DFT results

compound; space group; system; experiment; method; remark; result
moissanite-6H (silicon carbide); -; -; hole mass 1 m_e (6H, p-type, Hall measurements); PBE+D3(BJ); -; hole effective mass (harmonic mean over directions) 0.626 mₑ
Al1 Ga2 P3; I-4m2; keeping the In2AlP3 lattice; -; PBE+D3(BJ); -; hole effective mass (harmonic mean over directions) 0.167 mₑ
alpha-B; R-3m; -0.8% biaxial strain in the (10-10) plane; unstrained B (β-rhombohedral, R-3m): hole mass 1.8 m_e; PBEsol+D3(BJ); -; hole effective mass (harmonic mean over directions) 0.277 mₑ
ordered Sc0.5In0.5N; P-4m2; -; -; PBE; -; hole effective mass (harmonic mean over directions) 1.119 mₑ
In2AlP3; I-4m2; -; -; PBE+D3(BJ); -; hole effective mass (harmonic mean over directions) 0.212 mₑ
ScAl2N3; I-4m2; -; -; PBE; doubtful; hole effective mass (harmonic mean over directions) 1.812 mₑ
ferroelectric LiNbO3; R3c; -; shear modulus 68 GPa, Young's modulus 170 GPa, C11 203 GPa (single crystal, constant field), C12 53 GPa (trigonal, single crystal, 298 K); PBEsol; -; "hole effective mass (harmonic mean over directions) 1.854 mₑ; isotropic shear modulus μ (Hill approximation) 67.20 GPa; Hill-averaged Young's modulus 169.0 GPa; elastic modulus C11 202.4 GPa; elastic modulus C12 61.28 GPa"
BN; F-43m; -; -; PBE; -; hole effective mass (harmonic mean over directions) 0.517 mₑ
soda niter (sodium nitrate); -; -; -; LDA; doubtful; hole effective mass (harmonic mean over directions) 5.975 mₑ
K4HF3; Pm-3m; -; -; PBEsol; -; "hole effective mass (harmonic mean over directions) 1.172 mₑ; isotropic shear modulus μ (Hill approximation) 16.66 GPa; Hill-averaged Young's modulus 41.92 GPa; highest Gamma-point phonon wavenumber of the calculated cell 665.2 cm-1; alloy formation enthalpy from the Fm-3m parent compounds KF and KH 4.216 meV/atom; VRH Poisson's ratio 0.258"
zincblende cadmium telluride; F-43m; +2.4% equibiaxial strain in (001); "unstrained CdTe (F-43m): shear modulus 14 GPa (polycrystal, 298 K); unstrained CdTe (zincblende, F-43m): hole mass 0.66 m_e (77 K), Young's modulus 37 GPa"; PBEsol; -; "hole effective mass (harmonic mean over directions) 0.118 mₑ; isotropic shear modulus μ (Hill approximation) 14.04 GPa; Hill-averaged Young's modulus 37.55 GPa; energy difference ΔE with respect to the unstrained lattice 4.516 meV/atom; avg. in-plane stress (+ = tension) 0.897 GPa"
ordered Sc0.5Al0.5N; P4/mmm; -; -; PBEsol; -; "hole effective mass (harmonic mean over directions) 0.270 mₑ; isotropic shear modulus μ (Hill approximation) 178.1 GPa; Hill-averaged Young's modulus 423.5 GPa; elastic modulus C11 488.0 GPa; elastic modulus C12 64.12 GPa"
cubic barium fluoride; Fm-3m; -; -; LDA; -; hole effective mass (harmonic mean over directions) 3.283 mₑ
calcite (calcium carbonate); -; at 5 gigapascals; -; r2SCAN+rVV10; -; hole effective mass (harmonic mean over directions) 2.488 mₑ
YTaO4; I41/amd; -; YTaO4 (P2/c): Young's modulus 182 GPa (film, nanoindentation); PBE; -; "hole effective mass (harmonic mean over directions) 4.666 mₑ; isotropic shear modulus μ (Hill approximation) 38.97 GPa; Hill-averaged Young's modulus 106.0 GPa; elastic modulus C11 222.8 GPa; elastic modulus C12 67.33 GPa"
rock-salt CaS; Fm-3m; -2% uniaxial strain along [001]; -; WC; -; hole effective mass (harmonic mean over directions) 0.468 mₑ